First-principles data

| formula | symmetry | system | method | remark | result | observed |
|---|---|---|---|---|---|---|
| CdSe (cadmium selenide) | P3_221 | - | r2SCAN+rVV10 | - | volume per atom 24 Å3/atom | CdSe (P63mc): volume 28.05 Å³/atom (diffraction) |
| CsCeCdTe3 | Cmcm | - | r2SCAN+rVV10 | - | net magnetization 0.0 μB/atom | - |
| La3VO6 | Cmc2_1 | - | DFT-r2SCAN | - | volume per atom 16 Å3/atom | - |
| Ag2ZnAlF7 | Imma | - | r2SCAN+rVV10, averaged at 300 K | - | direction-averaged hole mass 24.13 m₀ | - |
| La7Cu16ZrO32 | P1 | - | r2SCANh | - | formation energy per atom -1.9 eV per atom | - |
| Ga2AlN3 | Imm2 | - | r2SCAN+rVV10 | - | volume per atom 11 Å3/atom | - |
| Zr2Co3Ga | P63/mmc | - | DFT-r2SCAN | - | largest atomic magnetic moment 1.58 μ_B; magnetization 0.00 T; magnitude of the spin polarization at the Fermi level 0.00 %; energetic preference for ferromagnetism over the lowest-lying alternative ordering -16 meV per magnetic atom | - |
| Sr3Ga4O9 | P-1 | - | DFT-HSE06 | - | calculated minimum direct band gap 4.70 eV; calculated SOC-corrected band gap 4.64 eV | - |
| BaRuB(001) surface | P4/nmm | - | DFT-r2SCAN | - | adsorption energy of intact H2O (r²SCAN) -0.66 eV | - |
| Ba3Ho2O5Cl2 | I4/mmm | - | DFT-HSE06 | 4f levels left out | calculated energy gap 5.2 eV | - |
| Li5Ir3(001) surface | Fmmm | - | DFT-r2SCAN | - | γ_surf 0.7 J/m2 | - |
| PtC8S4F12 | P2_1/c | - | DFT-HSE06 | - | calculated minimum direct band gap 1.50 eV; calculated SOC-corrected band gap 1.54 eV | - |
| Ca5Pb2SbBr16 | P1 | - | HSEsol | the magnetic order is undecided | net magnetization 0.0 μB/atom | - |
| CdBe4Te5 | I-4 | - | G0W0 with spin-orbit coupling | - | calculated energy gap 3.0 eV | - |
| LaIrSi(210) surface | P2_13 | - | DFT-r2SCAN | - | γ_surf 1.5 J/m2 | - |
| Y2P4O13 | C2/c | substitutional F on the O site | the study of a defect in HSE06 (with r2SCAN+rVV10's lattice and size correction) | - | HSE06 dopant donor ionization energy E_C − E_D 3.74 eV; acceptor transition level of the defect above the valence band maximum (HSE06) 3.79 eV; HSE06 depth of the defect's deepest level from the nearer band edge 3.74 eV | - |
| ScHf4N5(105) surface | Immm | - | DFT-r2SCAN | - | γ_surf 1.7 J/m2 | - |
| CuSn2Sb3(11-1) surface | Cc | - | RPBE | on the Sb side of (11−1), O next to Sn, H to Sb | dissociative adsorption barrier of gas-phase H2O (RPBE) 0.60 eV; RPBE activation energy for H2O* dissociation 0.88 eV; E_TS for H2O dissociation in RPBE 0.60 eV; final-state energy E_FS for H2O dissociation (adjacent fragments, RPBE) 0.07 eV | - |
| LiBiSi2O6 | C2/c | neutral vacant O site, O-rich | DFT-r2SCAN | - | defect formation enthalpy ΔH_f 5.1 eV | - |
| beta-pyrochlore CsW2O6 | - | - | DFT-r2SCAN | - | volume per atom 15 Å3/atom | - |
| clinoenstatite-type magnesium metagermanate | - | neutral vacant Ge site, Ge-rich | DFT-r2SCAN | - | defect formation enthalpy ΔH_f 9.3 eV | - |
| LaNi2As2 | P4/nmm | - | DFT-r2SCAN | - | ρ 7.92 g/cc; decomposition energy ΔE_d (compound minus competing phases) 10 meV/atom; cohesive energy 4.72 eV per atom; DOS(E_F) 0.38 per eV per atom | - |
| Th5NiBi3 | P6_3/mcm | - | DFT-r2SCAN | - | ρ 11.67 g/cc; decomposition energy ΔE_d (compound minus competing phases) -22 meV/atom; cohesive energy 5.21 eV per atom; DOS(E_F) 0.94 per eV per atom | - |
| LiSr3Pd | P-1 | neutral vacant Sr site | DFT-r2SCAN | - | vacancy-induced change in total magnetic moment 0.15 μ_B | - |